Computed values

Calculations on rock-salt ZrN in Fm-3m, cubic with GGA-PBE yield a c44 of 119.3 GPa, a Poisson's ratio ν_H in the Hill approximation of 0.251, a polycrystalline longitudinal sound velocity of 7.925 km/s, a polycrystalline shear wave velocity of 4.572 km/s and an elastic-constant Debye temperature T_D of 656.6 K. When ZrN (Fm-3m) is measured, the C44 is 138 GPa (295 K, neutron scattering), the Poisson's ratio is 0.25 and the Debye temperature is 515 K (B1, calorimetric, computed per mole of metal atoms only, low-temperature specific heat).